First-principles data

Compound & Symmetry & System & Theory & Remark & Result & measured \\
\hline
HInO2 & Pmn21 & (100) surface, 6.6 Å film & HSE06@PBE & - & theoretical smallest direct gap 3.442 eV & HInO2 (Pmn21): optical gap = 3.7 eV (at an unstated temperature, by diffuse reflectance, on a powder) \\
TiMo$_{2}$HfO$_{8}$ & P2/m & - & DFT-PBEsol & doubtful & largest spin moment on one atom 1.553 μB & - \\
SnCs$_{4}$GeCl$_{12}$ & R$\bar{3}$m & - & DFT (LDA) & - & theoretical band gap 2.18 eV & - \\
Fe$_{2}$Y$_{3}$ & P6$_{3}$/m & - & MACE-MPA-0 (machine-learned potential) & - & shear modulus (Hill average) 22.50 GPa; Young's modulus (Hill average) 59.74 GPa; elastic constant C11 84.56 GPa; elastic constant C12 43.08 GPa; elastic constant C13 43.88 GPa; elastic constant C33 89.70 GPa & - \\
SnPb$_{3}$S$_{4}$ & P4/mmm & substitutional indium impurity at the tin site ($\mathrm{In_{Sn}}$), 1 out of 4 & MACE-MPA-0 (machine-learned potential) & - & substitution energy 0.16 eV & - \\
Mo$_{2}$MnMgN$_{4}$ & P$\bar{3}$m1 & substitutional copper impurity at the magnesium site ($\mathrm{Cu_{Mg}}$), 1 out of 4 & DFT-PBEsol & doubtful & net spin moment of the cell 7.857 μB & - \\
hafnium silicon selenide (HfSiSe) & P4/nmm & substitutional carbon impurity at the selenium site ($\mathrm{C_{Se}}$), -1% (001) epitaxial strain, dopant fraction 1/16 & DFT-PBEsol & doubtful & substitution energy 3.51 eV & - \\
Pb3Cd2Se5 & C2/m & (010) surface, 12.0 Å film & DFT-PBEsol & - & surface energy 0.23 J/m2 & - \\
B$_{2}$CTe & P3m1 & atomically thin sheet, 2 ML & MS2 & - & density of states within about 0.2 eV of the Fermi level 0.260 states/eV per atom & - \\
3C-silicon carbide & F$\bar{4}$3m & - & Tersoff (force field) & - & elastic Debye temperature 1130 K & Debye temperature = 1200 K (3C, 300 K) \\
silver arsenide (Ag$_{3}$As) & P6$_{3}$/mmc & neutral native arsenic interstitial ($\mathrm{As_{i}}$), calculated in a cell of 24 atoms & DFT (r2SCAN) & - & density of states within about 0.4 eV of the Fermi level 0.294 states/eV per atom & - \\
graphite (C) & P63/mmc & sheet, 1 layer & DFT (LDA) & - & cleavage energy 0.14 J/m2 & - \\
chalcopyrite ZnGeP2 & I-42d & (110) surface, 3.8 Å film & DFT (LDA) & - & ionization energy 5.75 eV & - \\
HfSSe & R3m & - & PBE+D3(BJ) & doubtful: the gap is so narrow that the bands may be crossed or inverted & theoretical smallest direct gap 1.046 eV & - \\
HfZrBr7Cl & P1 & - & DFT (LDA) & - & highest zone-centre vibration of the computed cell 298.3 cm⁻¹ & - \\
NiCoSi$_{4}$ & C2/m & (110) facet, 10.8-Å-thick slab & PBE+rVV10L & doubtful: it includes the strain energy of another functional's geometry & surface energy 2.02 J/m2 & - \\